Calculated properties

Task: estimate the DFT-r2SCAN result for PtSc4GeO (Cmcm).
Answer: electrons per atom (filled shells, Ge 4p) 3.5, band centre from the Fermi level (filled shells, Ge 4p) -2.39 eV, electrons per atom (filled shells, O 2p) 4.9 and band centre from the Fermi level (filled shells, O 2p) -6.62 eV

Task: estimate the DFT-r2SCAN result for GeSi (P-3m1).
Answer: mean Bader basin volume (Ge) 22.2 Å³ and mean Bader basin volume (Si) 20.6 Å³

Q: What does r²SCAN+rVV10 give for C4H12O14P2Zn (P-1)?
A: The bulk over shear modulus is 1.70, the longitudinal sound speed is 4.81 km/s, the transverse sound speed is 2.76 km/s, the mean sound speed is 3.07 km/s, the Debye temperature is 437 K and the minimum lattice thermal conductivity is 1.3 W/(m K).

Task: estimate the DFT-r2SCAN result for Cu6RhNi (Amm2).
Answer: plasma frequency 4.03 eV, rms Fermi velocity 3.86 ×10⁵ m/s, resistivity times mean free path 12.9 ×10⁻¹⁶ Ω m², lowest plasma frequency 3.20 eV, highest plasma frequency 4.56 eV and resistivity times mean free path along best axis 10.9 ×10⁻¹⁶ Ω m²

Task: estimate the DFT-r2SCAN result for RbH2BrF8 (C2/m).
Answer: distance to the next valence band 1.53 eV

Task: estimate the DFT-r2SCAN result for Ti2CAs (P63/mmc) (remark: metallic, and in good metals electrons carry most of the heat).
Answer: electronic thermal conductivity by Wiedemann Franz at 300 K 17 W/(m K), bulk over shear modulus 2.29, longitudinal sound speed 7.09 km/s, transverse sound speed 3.73 km/s, mean sound speed 4.17 km/s, Debye temperature 524 K and minimum lattice thermal conductivity 1.4 W/(m K)

Task: estimate the DFT-r2SCAN result for CuRuSc4 (P4/mmm).
Answer: resistivity times mean free path along worst axis 24.0 ×10⁻¹⁶ Ω m²

Task: estimate the r²SCAN shifted to the HSE06 gap + SOC result for lead sulphite (P21/m).
Answer: refractive index at long wavelengths 2.08, electronic permittivity 4.32, refractive index at 589 nm 2.14, birefringence at long wavelengths 0.040, birefringence at 589 nm 0.059 and Abbe number 22
Measurements on it find a refractive index of 2.052 (at 589 nm, immersion liquids).

Task: estimate the r²SCAN+U result for ReTiCa2O6 (P21/m).
Answer: nearest neighbours (Re–O) 1.97 Å, nearest neighbours (Ti–O) 1.97 Å and nearest neighbours (Ca–O) 2.34 Å

Task: estimate the r²SCAN+rVV10 result for C8H8HoNO9 (P-1).
Answer: mean Bader charge (N) -1.38 e, mean Bader charge (H) 0.43 e, mean Bader charge (Ho) 2.31 e, mean Bader charge (C) 0.88 e and mean Bader charge (O) -1.27 e

Q: What does r²SCAN+U give for Ag2CuF4 (Cmmm)?
A: The field gradient Vzz (Ag) is -7.01 ×10²¹ V/m², the field gradient's asymmetry (Ag) is 0.55, the field gradient Vzz (Cu) is 26.9 ×10²¹ V/m², the field gradient's asymmetry (Cu) is 0.12, the quadrupole coupling size (Cu) is 143 MHz and the highest NQR line (Cu) is 71.6 MHz.

Task: estimate the r²SCAN + SOC result for C24H20O10S2 (P-1).
Answer: valence spin splitting 0.00 meV, valence spin splitting coefficient α 0.00 eV Å, conduction spin splitting 0.00 meV and conduction spin splitting coefficient α 0.00 eV Å

Q: What does r²SCAN+U+rVV10 give for CsBiCuBr6 (P1)?
A: The electrons per atom (filled shells, Cs 5p) is 6.0, the band centre from the valence band top (filled shells, Cs 5p) is -7.02 eV, the electrons per atom (filled shells, Bi 6s) is 2.0, the band centre from the valence band top (filled shells, Bi 6s) is -9.50 eV, the electrons per atom (filled shells, Bi 6p) is 2.0 and the electrons per atom (filled shells, Cu 3d) is 9.5.

Q: What does DFT-r2SCAN give for SrBa2Ge2 (C2/c)?
A: The states at the Fermi level is 0.075 per eV per atom.

Q: What does DFT-r2SCAN give for AlInCu2Pt2Ti2 (P-4m2)?
A: The mean Bader basin volume (Ti) is 9.9 Å³, the mean Bader basin volume (Pt) is 24.6 Å³, the mean Bader basin volume (Cu) is 14.3 Å³, the mean Bader basin volume (In) is 16.6 Å³ and the mean Bader basin volume (Al) is 6.4 Å³.

Task: estimate the DFT-r2SCAN result for AuCuPtTi (I-4m2).
Answer: mean interband ε2 from 800 to 2500 nm 34

Task: estimate the DFT-r2SCAN result for Ti2Rh5Sn (Pbam).
Answer: formation energy -0.79 eV/atom

Task: estimate the DFT-r2SCAN result for La2SbS5Br (Pnma).
Answer: mean electron effective mass 0.27 m_e

Task: estimate the DFT-r2SCAN result for Zn4Rh3MgSr2 (P-4m2).
Answer: bulk modulus 78 GPa

Task: estimate the r²SCAN+rVV10 result for boron trihydroxide (P32).
Answer: hole mass (in the ab plane) 16 m_e and hole mass (along c) 7.5 m_e

Q: What does DFT-HSE06 give for Pd2LiO4 (Imma)?
A: The calculated least direct gap is 2.24 eV.

Q: What does DFT-r2SCAN give for TaMnSi (Pnma)?
A: The log moment slope with log volume is 1.68 and the hydrostatic bulk modulus is 209 GPa.

Q: What does r²SCAN+U give for PuCu2Ag3O6 (C2/m)?
A: The electrons per atom (filled shells, Pu 5f) is 4.8, the band centre from the valence band top (filled shells, Pu 5f) is -2.12 eV, the electrons per atom (filled shells, O 2p) is 4.9 and the band centre from the valence band top (filled shells, O 2p) is -3.83 eV.

Q: What does DFT-r2SCAN give for InRh6Sc5 (Immm)?
A: The volume is 16.4 Å³/atom.

Task: estimate the DFT-r2SCAN result for Ba2Pt6GeSi (C2/m).
Answer: permittivity at 633 nm (ε1) 2.6 and permittivity at 633 nm (ε2) 22

Task: estimate the DFT-r2SCAN result for NaCa4B3O9 (Ama2).
Answer: r2SCAN gap without the coupling 4.86 eV

Q: What does DFT-HSE06 give for TaInMn2O6 (R3)?
A: The calculated least direct gap is 3.78 eV and the calculated band gap with spin-orbit coupling is 3.70 eV.

Q: What does DFT-r2SCAN give for Sn2Cu9Sc (R-3m)?
A: The colour CIELAB (L*) is 84, the colour CIELAB (a*) is 2, the colour CIELAB (b*) is 1 and the colour CIELAB (C*) is 2.

Task: estimate the DFT-r2SCAN result for Pd2CaSrAs2 (P-3m1).
Answer: mean Bader charge (Sr) 1.44 e, mean Bader charge (Ca) 1.46 e, mean Bader charge (Pd) -0.62 e and mean Bader charge (As) -0.83 e

Task: estimate the r²SCAN+rVV10 shifted to the HSE06 gap result for Sn2PoS6 (P-31m).
Answer: calculated onset above band gap 0.59 eV, onset of direct absorption at 10 per μm 2.56 eV, direct absorption at 589 nm 0.00 per μm and efficiency of an ideal solar cell 0.5 μm thick by direct absorption 8.9 %

Task: estimate the DFT-r2SCAN result for Cu5RhMg6 (Cmmm).
Answer: states at the Fermi level per eV per atom of its element (Rh 4d) 0.54 and states at the Fermi level per eV per atom of its element (Cu 3d) 0.066

Task: estimate the DFT-r2SCAN result for Ba2MgIrO6 (Fm-3m).
Answer: electron density of states mass 1.2 m_e, effective density of conduction states at 300 K 3.4e+19 per cm³, distance to the next conduction band of its spin 0.47 eV, hole mass 2.6 m_e, hole density of states mass 3.2 m_e and effective density of valence states at 300 K 1.4e+20 per cm³